1. TiVO₄ [I4̄m2, No. 119]: DFT-PBE mean density of states in a window of roughly ±0.2 eV centred on E_F 0.479 states/eV per atom, spin polarization ratio near the Fermi energy 91.90 %, maximum atom-resolved spin moment 1.041 μ_B
2. KNaCo₄Se₄ [C2/m, No. 12], +1.5% biaxial strain in the (001) plane, other dimensions held: DFT-PBE mean density of states in a window of roughly ±0.2 eV centred on E_F 0.785 states/eV per atom, spin polarization ratio near the Fermi energy 30.35 %, maximum atom-resolved spin moment 1.005 μ_B, energy relative to the unstrained structure 2.285 meV per atom, average in-plane stress (tensile positive) 1.395 GPa
3. Zr₃Mo₂N₅ [R3̄m, No. 166], at 6 GPa: DFT-r2SCAN mean density of states in a window of roughly ±0.2 eV centred on E_F 0.456 states/eV per atom
4. YCrGe₃ [P6₃/mmc, No. 194], no spin: optB88-vdW mean density of states in a window of roughly ±0.2 eV centred on E_F 0.702 states/eV per atom
5. S [C2/m]: PBE+D3(BJ) (remark: doubtful) mean density of states in a window of roughly ±0.2 eV centred on E_F 0.397 states/eV per atom
6. Mo₃Pd [Pm3̄m, No. 221]: DFT-PBE mean density of states in a window of roughly ±0.2 eV centred on E_F 0.822 states/eV per atom
7. L12 TaIr₃ [Pm3̄m, No. 221]: DFT-PBE mean density of states in a window of roughly ±0.2 eV centred on E_F 0.372 states/eV per atom, average Fermi velocity 5.932 10⁵ m/s, shear modulus (VRH average) 208.8 GPa, VRH Young's modulus 515.9 GPa, C11 532.6 GPa, C12 221.1 GPa
8. CoAg₂Al [P3m1, No. 156], at 10 GPa: DFT-PBE mean density of states in a window of roughly ±0.2 eV centred on E_F 0.596 states/eV per atom, average Fermi velocity 4.160 10⁵ m/s, spin polarization ratio near the Fermi energy -20.12 %, maximum atom-resolved spin moment 0.830 μ_B
9. CuSe [P4₂/mmc, No. 131]: DFT (LDA) mean density of states in a window of roughly ±0.2 eV centred on E_F 0.355 states/eV per atom, average Fermi velocity 7.327 10⁵ m/s
10. Ag: DFT-r2SCAN mean density of states in a window of roughly ±0.2 eV centred on E_F 0.257 states/eV per atom, average Fermi velocity 14.71 10⁵ m/s
11. SrFeO₂ [P4/mmm, No. 123], on the lattice of CaFeO2: DFT-PBEsol mean density of states in a window of roughly ±0.2 eV centred on E_F 0.458 states/eV per atom, average Fermi velocity 3.585 10⁵ m/s, spin polarization ratio near the Fermi energy -60.90 %, maximum atom-resolved spin moment 2.781 μ_B; vs measured: SrFeO2 (P4/mmm): ordered moment 3.6 μB (for Fe, at 10 K, by neutron diffraction, on a powder)
12. TaPtSe₄ [C2/m, No. 12]: LDA (VWN) mean density of states in a window of roughly ±0.2 eV centred on E_F 0.557 states/eV per atom
13. Co₂NiAg [Pmm2, No. 25]: DFT-r2SCAN mean density of states in a window of roughly ±0.2 eV centred on E_F 0.843 states/eV per atom, average Fermi velocity 3.108 10⁵ m/s, spin polarization ratio near the Fermi energy -66.92 %, maximum atom-resolved spin moment 1.981 μ_B
14. α-Co [P6₃/mmc, No. 194]: DFT-r2SCAN (remark: doubtful) mean density of states in a window of roughly ±0.2 eV centred on E_F 0.816 states/eV per atom
15. hcp Cd: LAK mean density of states in a window of roughly ±0.2 eV centred on E_F 0.239 states/eV per atom, average Fermi velocity 12.69 10⁵ m/s
16. CsCl-type TiRu: DFT-r2SCAN mean density of states in a window of roughly ±0.2 eV centred on E_F 0.223 states/eV per atom, average Fermi velocity 7.472 10⁵ m/s